Simulation summary

monoclinic In2S (space group #12) by hybrid DFT (HSE06) -> computed bandgap energy 0.00 eV
hexagonal SrKCO3F (space group #187), -3% (0001) biaxial strain, out-of-plane dimension fixed by DFT (LDA) -> computed bandgap energy 4.35 eV; vs experimental value: unstrained SrKCO3F (P-6m2): optical gap 6.36 eV (single crystal, UV transmission cut-off wavelength)